Simulation summary

Task: estimate the PBE+D3(BJ) result for HfO2 in P42/nmc.
Answer: energy per atom referenced to the P21/c structure 44.95 meV atom⁻¹

Q: What does PBEsol give for Al4PAs3 in Pmm2 (-2.4% biaxial strain in the (001) plane)?
A: The theoretical E_g^dir is 1.321 eV.

Q: What does PBEsol give for In4GaAsSb4 in R-3m?
A: The ΔE_f is 0.00 eV/atom.

Q: What does SevenNet-l3i5 (machine-learned potential) give for AuCuSnBi in P3m1 (+1% biaxial strain in the (11-20) plane)?
A: The mean atomic volume is 23.0 Å³ per atom.

Q: What does Stillinger-Weber (force field) give for diamond cubic Si in Fd-3m?
A: The G_VRH is 47.91 GPa, the Hill Young's modulus E_H is 124.2 GPa, the ΔE relative to the 2H diamond structure is 0.000 meV atom⁻¹, the VRH Poisson's ratio is 0.296, the empirical Vickers hardness estimate is 7.234 GPa and the polycrystalline longitudinal sound velocity is 8.425 km/s.
Measurements on it find a shear modulus of 66.5 GPa, a Young's modulus of 163 GPa, a Poisson's ratio of 0.28 (diamond cubic, 300 K, (100) orientation), a microindentation hardness of 1150 kgf/mm² and a longitudinal speed of sound of 8.99 km/s (single crystal).

Task: estimate the PBE result for In2ScAlN4 in Cm (on the lattice of In2GaAlN4).
Answer: static relative permittivity 11.3

Q: What does r2SCAN give for Co2P in Fm-3m?
A: The mean atomic volume is 11.2 Å³ per atom.
In experiments on Co2P (Pnma), the volume is 10.92 Å³/atom (diffraction).

Q: What does PBEsol give for Li2TaNbO6 in C2 (+3% uniaxial strain along [001])?
A: The mean atomic volume is 12.3 Å³ per atom.

Task: estimate the PW91 result for Sn6Ge5Si in Cm.
Answer: mean atomic volume 30.2 Å³ per atom

Task: estimate the HSE06@PBE result for MgZnO2 in Cm.
Answer: theoretical electronic band gap 3.87 eV
In the lab, MgZnO2 (alloy, P63mc) shows a band gap of 4.5 eV (film).

Q: What does PBEsol give for a 2D sheet of W3MoS8 (+2% uniaxial strain in its plane, at right angles to a shortest lattice vector, other dimensions held)?
A: The ionization potential (IP) is 5.83 eV.

Q: What does rigid-ion Morse (force field) give for BaSc2Si2O8 in P-3c1 (remark: doubtful: it relaxed to a cell whose proportions differ from the given one's by over 8%; without LO-TO splitting)?
A: The highest-frequency Γ mode without LO–TO splitting is 1014 cm-1.

Q: What does PBEsol give for NiPt in R-3m?
A: The magnetization M is 0.53 Bohr magnetons per atom.
Experiment gives Ni0.5Pt0.5 (alloy, Fm-3m) a saturation moment per atom of 0.22 μB (average moment per atom).

Task: estimate the PBE result for GeC4Si3 in P3m1 (at 20 GPa).
Answer: mean atomic volume 10.2 Å³ per atom

Task: estimate the PBE result for In3AlPAs3 in P3m1.
Answer: theoretical electronic band gap 0.30 eV

Q: What does PW91 give for double perovskite Cs2NaInF6?
A: The G_VRH is 20.86 GPa, the Hill Young's modulus E_H is 52.90 GPa, the elastic modulus C11 is 64.09 GPa, the elastic modulus C12 is 24.89 GPa and the elastic modulus C44 is 21.75 GPa.